crystal & symmetry & case & functional & remark & computed smallest direct gap [eV] & expt. \\
\hline
Ba$_{2}$OI$_{2}$ & Cmmm, No. 65 & [010] axis strained uniaxially by -2% & HSE06@PBE & - & 3.630 & - \\
CdPbTe2 & P3m1 & - & DFT (PBEsol) & - & 1.305 & - \\
Ti$_{2}$SrBaO$_{6}$ & P4/mmm, No. 123 & -1.2% equibiaxial strain in (100) & DFT (PBEsol) & - & 2.020 & Ti2SrBaO6 (alloy, Pm-3m): smallest direct gap = 3.96 eV (film, optical transmittance) \\
GeSb$_{2}$STe$_{3}$ & - & atomically thin sheet, in-plane uniaxial ε = +3%, ⊥ shortest lattice translation, other dimensions kept constant & DFT (PBEsol) & - & 0.383 & - \\
fluorite CaF$_{2}$ & - & [110] axis strained uniaxially by -1.5% & GW (G₀W₀@PBE) & - & 10.84 & unstrained CaF2 (fluorite, Fm-3m): smallest direct gap = 11.7 eV (single crystal, Γ15-Γ1 interband transition, above exciton peak, reflection spectra) \\
Sr$_{4}$As$_{2}$O & I4/mmm, No. 139 & fixed Sr$_{4}$P$_{2}$O cell & HSE06@PBE & - & 1.997 & - \\
matlockite-type BaFI & P4/nmm, No. 129 & - & HSE06@PBE & - & 4.994 & - \\
famatinite-type AlGa$_{3}$As$_{4}$ & - & - & HSE06@PBE & - & 1.490 & Ga0.75Al0.25As (alloy, F-43m): band gap = 1.81 eV (film, 300 K, direct, reflectivity) \\
Ti$_{2}$GaCuO$_{6}$ & R3, No. 146 & [1-100] axis strained uniaxially by +0.8% & DFT (PBE) & - & 1.004 & - \\
Sn$_{3}$S$_{2}$Se & P2/m, No. 10 & - & DFT-LDA & doubtful: the gap is so narrow that the bands may be crossed or inverted & 0.034 & - \\
Ti$_{3}$Mg$_{2}$O$_{8}$ & P6$_{3}$mc, No. 186 & [0001] axis strained uniaxially by +1.5% & DFT (PBE) & - & 2.828 & - \\
ZnCd$_{2}$STe$_{2}$ & Imm2, No. 44 & -1% equibiaxial strain in (001) & GLLB-SC & - & 1.450 & - \\
Ti$_{2}$LaKO$_{6}$ & P4/mmm, No. 123 & +2.4% equibiaxial strain in (001) & GW (G₀W₀@PBEsol) & - & 3.489 & - \\
Ga$_{3}$As$_{2}$Sb & Imm2, No. 44 & -3% equibiaxial strain in (100) & HSE06@PBE & - & 0.875 & - \\
Y$_{2}$LuLaO$_{6}$ & Pm, No. 6 & [010] axis strained uniaxially by -1% & HSE06 hybrid DFT & - & 5.455 & - \\
AlLuO$_{3}$ & I4/mcm, No. 140 & - & r2SCAN meta-GGA & - & 4.573 & - \\
ZnMgSe$_{2}$ & P3m1, No. 156 & +1.6% equibiaxial strain in (0001) & GW (G₀W₀@PBEsol) & - & 2.671 & - \\
Ga2AlBAs4 & Pm & at 1.5 GPa & HSE06@PBE & - & 1.367 & - \\
WMoS4 & P-6m2 & -1.5% biaxial strain in the (0001) plane & GLLB-SC & - & 2.064 & unstrained WMoS4 (alloy, P63/mmc): smallest direct gap = 1.85 eV (photoluminescence) \\
TiZrO$_{4}$ & I-4m2, No. 119 & - & HSE03 & - & 3.810 & TiZrO4 (alloy, Pbcn): band gap = 3.65 eV (diffuse reflectance at room temperature) \\
PbRb$_{2}$O$_{3}$ & Cmcm, No. 63 & uniaxial ε_[100] = +1.6%, ε$_{⊥}$ = 0 & PBE+D3 & - & 1.091 & - \\
AuCl & - & sheet & DFT-LDA & - & 2.158 & - \\
TaYO$_{4}$ & P2$_{1}$/c, No. 14 & - & DFT (PBE) & - & 3.847 & TaYO4 (C2/c): optical gap = 5.0 eV (single crystal, absorption edge from Tauc plots of polarized transmittance) \\
Zr$_{2}$SrBaO$_{6}$ & Amm2, No. 38 & +2.25% shear, axes [100] and [010] & HSE06@PBE & - & 5.368 & - \\